Simulation summary

r2SCAN+rVV10 run on palladium bromide (PdBr2) (space group Pnnm) finished: cell volume per atom = 26.4 Å³/atom; vs experimental value: PdBr2 (C2/c): volume = 27.39 Å³/atom (diffraction)
DFT-r2SCAN run on sodium barium cobalt hydride (NaBaCoH6) (space group P4/nmm) finished: cell volume per atom = 12.0 Å³/atom
r2SCAN+rVV10 run on indium selenide bromide (InSeBr) (space group Pmn2_1) finished: cell volume per atom = 31.3 Å³/atom
DFT-r2SCAN run on YbZrO3 (space group R3c) finished: cell volume per atom = 13.3 Å³/atom
r2SCAN+rVV10 run on CrSeI (space group F-43m) finished: cell volume per atom = 26.9 Å³/atom
r2SCAN+rVV10 run on K2NaLi2Bi4 (space group I4/mmm) finished: cell volume per atom = 27.8 Å³/atom
DFT-r2SCAN run on sodium calcium titanium oxide (Na2CaTiO4) (space group I-42m) finished: cell volume per atom = 15.3 Å³/atom
DFT-r2SCAN run on lanthanum titanium silicide (LaTiSi3) (space group P6_3/mmc) finished: cell volume per atom = 19.3 Å³/atom
r2SCAN+rVV10 run on sodium gold selenide (NaAuSe) (space group I4/mmm) finished: cell volume per atom = 28.8 Å³/atom
r2SCAN+rVV10 run on rock-salt cesium iodide finished: cell volume per atom = 56.5 Å³/atom; vs experimental value: CsI (Pm-3m): volume = 47.62 Å³/atom (diffraction)
DFT-r2SCAN run on BiScMoO6 (space group Pca21) finished: cell volume per atom = 12.7 Å³/atom
DFT-PBEsol run on intermetallic SrPd3Zn2 (space group P6/mmm) finished: cell volume per atom = 17.8 Å³/atom
r2SCAN+rVV10 run on Cr3SbSe6 (space group R-3) finished: cell volume per atom = 23.2 Å³/atom
r2SCAN+rVV10 run on sodium calcium tantalum sulfide (NaCaTaS4) (space group Pnma) finished: cell volume per atom = 26.2 Å³/atom
DFT-r2SCAN run on HoNiP2 (space group I-4m2) finished: cell volume per atom = 16.3 Å³/atom
r2SCAN+rVV10 run on Ge2TeBr2 (space group R-3m) finished: cell volume per atom = 28.1 Å³/atom
DFT-r2SCAN run on ordered Na0.5Li1.5Bi (space group P6_3/mmc) finished: cell volume per atom = 23.3 Å³/atom
r2SCAN+rVV10 run on actinium nitride (AcN) (space group Fm-3m) finished: cell volume per atom = 21.0 Å³/atom
r2SCAN+rVV10 run on In2Bi2Te3Se2 (space group R-3m) finished: cell volume per atom = 32.7 Å³/atom
r2SCAN+rVV10 run on Ac3GeBr3 (space group Pm-3m) finished: cell volume per atom = 36.2 Å³/atom
r2SCAN+rVV10 run on thallium tetrachloroaurate (TlAuCl4) (space group C2/m) finished: cell volume per atom = 27.6 Å³/atom; vs experimental value: TlAuCl4 (C2/c): volume = 28.26 Å³/atom (diffraction)
r2SCAN+rVV10 run on CuGaS2 (space group P21/m) finished: cell volume per atom = 19.6 Å³/atom; vs experimental value: CuGaS2 (I-42d): volume = 18.72 Å³/atom (diffraction)
r2SCAN+rVV10 run on silver cadmium indium selenide (Ag2Cd5In4Se12) (space group I222) finished: cell volume per atom = 28.3 Å³/atom
r2SCAN+rVV10 run on Ge2TeSe (space group R3m) finished: cell volume per atom = 25.0 Å³/atom
optB86b-vdW run on Zn5Se4I2 (space group P-4m2) finished: cell volume per atom = 26.4 Å³/atom
DFT-r2SCAN run on intermetallic ScIrSn (space group Pnma) finished: cell volume per atom = 19.5 Å³/atom
DFT-r2SCAN run on BiBeH2BO5 (space group P1) finished: cell volume per atom = 9.5 Å³/atom
DFT-r2SCAN run on ZrCs2SeCl4 (space group P4mm) finished: cell volume per atom = 36.6 Å³/atom
r2SCAN+rVV10 run on silver erbium telluride (AgErTe2) (space group P-42_1m) finished: cell volume per atom = 28.6 Å³/atom
r2SCAN+rVV10 run on TaTi3C2N2 (space group R-3m) finished: cell volume per atom = 10.0 Å³/atom
DFT-HSE06 run on cesium bromate (CsBrO3) (space group R3m) finished: cell volume per atom = 21.3 Å³/atom
DFT-PBE run on Zr3Mo3Si2P (space group P-62m) finished: cell volume per atom = 16.6 Å³/atom